Calculated properties

compound, symmetry, case, method, remark, result, experiment
wurtzite InP, -, -, G0W0 from r²SCAN (with r²SCAN's spin-orbit coupling added), -, theoretical smallest direct gap from G0W0 with spin-orbit coupling 1.50 eV; theoretical minimum direct gap minus fundamental gap from G0W0 with spin-orbit coupling 0.00 eV, -
La2CrO6, C2/c, "temperature: 300, mass of: Cr, mass: 32.1", "Boltzmann equation in the hybrid HSE06, with Cr's mass set to 32.1", -, "wave-like tunneling fraction of κL at 300 K from the HSE06 Boltzmann transport equation with one element's atomic mass altered 21.63 %; relative contribution of four-phonon processes to the scattering of heat-carrying modes at 300 K, from the HSE06 Boltzmann transport equation with the atomic mass of one element modified 19.9 %; MFP above which phonons carry half of the heat at 300 K (HSE06 Boltzmann transport, mass of one element altered) 6.5 nm; κL along a at 300 K (HSE06 BTE, one element's mass changed) 1.22 W/m·K; b-axis lattice thermal conductivity κ_lat at 300 K with mass substitution on one element (HSE06, phonon BTE) 2.16 W/m·K; c-axis lattice thermal conductivity κl at T = 300 K from Boltzmann transport with the HSE06 hybrid functional and a modified mass for one element 2.31 W/m·K", -
Y3ThBi4, Cmmm, -, "Eliashberg theory (on r²SCAN's linear response, with PBEsol's spin-orbit correction)", -, "γ (r2SCAN, with SOC correction if any) 7.39 mJ/(mol K²); anisotropic Migdal–Eliashberg critical temperature Tc (r²SCAN, SOC-corrected where applicable) 0.0 K; λe-ph 0.19; Tc (isotropic Migdal–Eliashberg) 0.0 K; λep⟨(ħω)²⟩ in r²SCAN, including any correction for spin–orbit coupling 34 meV²; logarithmic average phonon frequency ω_log in r2SCAN, including any spin-orbit correction 11.5 meV", -
scheelite-type BaMoO4, -, -, r²SCAN+U, without LO-TO splitting, highest phonon wavenumber at q = 0 (without LO–TO splitting) 908 1/cm, highest zone-centre phonon 892 cm⁻¹ (spontaneous Raman)
Ag2W2O7, P-1, -, DFT-HSE06, -, theoretical smallest valence-to-conduction band separation at the same k-point 3.77 eV; density 7.05 g/cm3; E_compound − E_competing phases -12 meV per atom, -
(210)-oriented MgZn4Se5 surface, I-4, -, r²SCAN+rVV10, -, ionization potential (IP) 6.07 eV, -
MgCd2Se3, Imm2, -, DFT-r2SCAN, -, volume per atom 27.9 Å³ per atom, -
LaCrSe3, Pnma, -, DFT-r2SCAN, -, magnetic moment 0.00 μ_B/atom, -